First-principles data

Formula  Space group  Case  experiment  Functional  Remark  Result
tetragonal GaAlNa2Se4  I-42m, #121  -  -  TM  -  enthalpy of mixing ΔH_mix from the I4/mcm end members NaAlSe2 and NaGaSe2 0.844 meV per atom
HfPdAgIn  F-43m  -  -  PBEsol  -  bulk resistivity at room temperature 29.7 μΩ·cm
tetragonal Al3CuPd4  P4/mmm, #123  -  -  r2SCAN+SOC  -  volume 13.9 Å³ per atom
hexagonal GaTi4GeN2  P-6m2, #187  -  -  HSE06  doubtful: it includes the strain energy of another functional's geometry  E_form -1.28 eV/atom
HfAg2In  F-43m  -  -  PBEsol  -  volume 18.7 Å³ per atom
tetragonal MgZnS2  P4/mmm, #123  -  -  rMGGAC  -  calculated electronic band gap 0.61 eV
tetragonal TcNaRb2O4  I-4, #82  -  -  r2SCAN+D3(BJ)  doubtful  relative permittivity ε_r (electronic contribution, averaged over directions) 3.356; polarization-averaged long-wavelength refractive index 1.832
orthorhombic Ru2CaSrP2  Imma, #74  -  -  HSE06  -  calculated electronic band gap 0.00 eV
tetragonal Rh3Mo2Mg  P4/mmm, #123  -  -  SevenNet-l3i5 (machine-learned potential)  -  G_VRH 64.40 GPa; modulus of elasticity (Hill average) 171.3 GPa; elastic stiffness coefficient c11 264.5 GPa; elastic stiffness coefficient c12 94.81 GPa; elastic stiffness coefficient c13 140.6 GPa; elastic stiffness coefficient c33 234.1 GPa
tetragonal Ni2PdHfGe2  P4mm, #99  +3% biaxial strain parallel to (001)  -  r²SCAN  -  basal-plane resistivity due to electron-phonon scattering at 300 K 60.26 μΩ·cm; phonon-limited resistivity along the c axis at 300 K 97.36 μΩ·cm; EPC constant λ 0.999; electronic mean free path at T = 300 K 1.797 nm
Cd2HgZnSeS3  Pmm2  -  -  MACE-MPA-0 (machine-learned potential)  -  G_VRH 16.80 GPa; modulus of elasticity (Hill average) 45.41 GPa; highest Gamma-point phonon wavenumber of the calculated cell 276.2 cm-1; enthalpy of mixing ΔH_mix from the Pmm2 end members Cd2HgZnSe4 and Cd2HgZnS4 5.031 meV per atom; Poisson's ratio (Voigt–Reuss–Hill average) 0.352; v_L (polycrystal) 3.699 km/s
triclinic Hg6S2Te3Se  P1, #1  -  -  r²SCAN  -  highest Gamma-point phonon wavenumber of the calculated cell 243.6 cm-1; enthalpy of mixing ΔH_mix from the Cc end members Hg3SSe2 and Hg3STe2 3.042 meV per atom
monoclinic Rb4TeSeS4  Cm, #8  lattice fixed to that of Cs4TeSeS4  -  PBEsol  -  lowest q = 0 optical phonon frequency ν_opt (minus sign if imaginary) 36.18 cm-1
cubic In4Mo  Im-3m, #229  -  -  HISS  without LO-TO splitting  highest optical phonon frequency at Γ 245 cm-1
hexagonal CdSrSi  P63/mmc, #194  -  -  optPBE-vdW  -  lowest q = 0 optical phonon frequency ν_opt (minus sign if imaginary) 37.14 cm-1
Pd8NiPt  Cmmm  -  -  r²SCAN  -  density of states within about 0.4 eV of the Fermi energy 1.299 states/eV per atom; DOS spin polarization near E_F -37.17 %; largest local spin magnetic moment μ_spin 1.143 Bohr magnetons
hexagonal GaCuHf  P-6m2, #187  -  -  HSE06  -  density of states within about 0.4 eV of the Fermi energy 0.282 states/eV per atom; G_VRH 88.25 GPa; modulus of elasticity (Hill average) 216.4 GPa; elastic stiffness coefficient c11 247.3 GPa; elastic stiffness coefficient c12 84.08 GPa; elastic stiffness coefficient c13 78.01 GPa
rhombohedral Tl3SbSe3  R3m, #160  -  -  PBEsol  -  density 7.943 g/cc; average nearest-neighbor distance ⟨d_NN⟩ 2.815 angstrom; cell length a 9.652 angstrom; unit-cell parameter c 7.554 angstrom; average distance from the Sb site to its 3 nearest neighbors 2.597 angstrom
trigonal Nb2TiSi2C5  P3m1, #156  -  -  HSE06  -  lowest q = 0 optical phonon frequency ν_opt (minus sign if imaginary) 58.33 cm-1
rhombohedral Al2PAs  R-3m, #166  -  -  PBEsol  -  bulk modulus 71 GPa
orthorhombic PtSi  Pnma  -1% uniaxial strain along [001]  unstrained PtSi (Pnma): volume = 14.79 Å³/atom (diffraction)  mBEEF  -  volume 14.5 Å³ per atom
LaZnPO  R-3m  -1.5% uniaxial strain along [11-20]  -  HSE03  -  volume 18.4 Å³ per atom
AlZr3  Pmm2  -  -  r²SCAN  -  E_form -0.19 eV/atom
beta-WB  -  -  band gap = 0 eV (β, orthorhombic Bf CrB-type, metallic, no gap)  MS-B86bl  -  calculated electronic band gap 0.00 eV
Ag2GaBSe3S  P1  -  -  HSE06  doubtful  harmonic mean of the directional hole effective masses 0.714 m0
tetragonal Mo5W3  P-4m2, #115  lattice fixed to that of Ta3Mo5  -  HISS  -  calculated electronic band gap 0.00 eV
tetragonal Hg4PbSe2Te3  I-4m2, #119  -  -  N12  -  volume 35.1 Å³ per atom
tetragonal BiBa2K2Sb  P-4m2, #115  -2.25% biaxial strain parallel to (100)  -  DSH  -  calculated electronic band gap 1.90 eV
orthorhombic OsB2  -  +2% biaxial strain parallel to (001)  unstrained OsB2 (Pmmn): volume = 9.18 Å³/atom (diffraction)  rMS-RPBEl  -  volume 9.5 Å³ per atom
trigonal Al3Cu2Rh  P-3m1, #164  -  -  mBEEF  -  E_form -0.66 eV/atom
triclinic InLi2RbBr5Cl  P1, #1  -  -  r²SCAN  -  ε(0) 7.1
rhombohedral HgZnGe2O6  R3, #146  -  -  mTASK  -  average electron effective mass 0.20 m0